Computed values

Within GW (G₀W₀@PBE), BSb [F-43m] is found to have a calculated band gap of 1.13 eV.

zinc-blende ZnS [F-43m] was studied in AM05, where its calculated band gap equals 2.20 eV. Measurements on it find a band gap of 3.6 eV (sphalerite, at Γ).

wurtzite magnesium telluride [P6<sub>3</sub>mc, #186] was studied in r2SCANh, where its calculated band gap equals 3.67 eV. Experimentally, it has a band gap of 3.49 eV (β, wurtzite, direct).

Within GGA-PBEsol, antifluorite Na2Se [Fm-3m] is found to have a calculated band gap of 1.99 eV.

Within GGA-PBEsol, InGaN<sub>2</sub> [R-3m, #166] is found to have a calculated band gap of 0.52 eV. Experimentally, In0.5Ga0.5N (alloy, wurtzite, P63mc) has a band gap of 1.75 eV (film, 295 K, optical absorption).

Within GGA-PBE, YRh<sub>2</sub>Si<sub>2</sub> [I4/mmm, #139] is found to have a calculated band gap of 0.00 eV.

wurtzite silicon carbide was studied in HSE03, where its calculated band gap equals 2.97 eV. In the lab, SiC (P63mc) shows a band gap of 3.3 eV (2H).

2H-aluminum nitride was studied in GLLB-SC, where its calculated band gap equals 6.44 eV. When AlN (P63mc) is measured, the band gap is 6.2 eV (wurtzite, 298 K).